Simulation summary

## KC8Cl in P3m1, No. 156
r2SCAN+rVV10 results
mean atomic volume: 14 Å³/atom

## PbPtF6 in R-3, No. 148
HSE06 hybrid DFT results
mean atomic volume: 14 Å³/atom

## LiCoO2 in Pna21, No. 33
r2SCAN meta-GGA results
mean atomic volume: 11 Å³/atom
measured: LiCoO2 (R-3m): volume = 8.06 Å³/atom (diffraction)

## Pt5RhO8 in P-4m2, No. 115
DFT (PBEsol) results
mean atomic volume: 12 Å³/atom

## LiZnAs in P63mc, No. 186
r2SCAN meta-GGA results
mean atomic volume: 17 Å³/atom

## MgFe2TeCl4 in C2, No. 5
r2SCAN+U results
mean atomic volume: 24 Å³/atom

## NaCoSnO4 in P-6, No. 174
r2SCAN meta-GGA results
mean atomic volume: 10 Å³/atom

## KAg3Se2 in P-3m1, No. 164
HSE06 hybrid DFT results
mean atomic volume: 32 Å³/atom
measured: KAg3Se2 (C2/m): volume = 23.98 Å³/atom (diffraction)

## Cr2CuAu in P4/mmm, No. 123
DFT (PBE) results
mean atomic volume: 14 Å³/atom

## YW2Ga4 in I4/mmm, No. 139
r2SCAN meta-GGA results
mean atomic volume: 17 Å³/atom

## ordered Ba0.25Sr0.75MnO3 in P-6m2, No. 187
r2SCAN+U results
mean atomic volume: 12 Å³/atom

## beta-CoSO4
r2SCAN+U+rVV10 results
mean atomic volume: 11 Å³/atom
measured: volume = 11.45 Å³/atom (diffraction)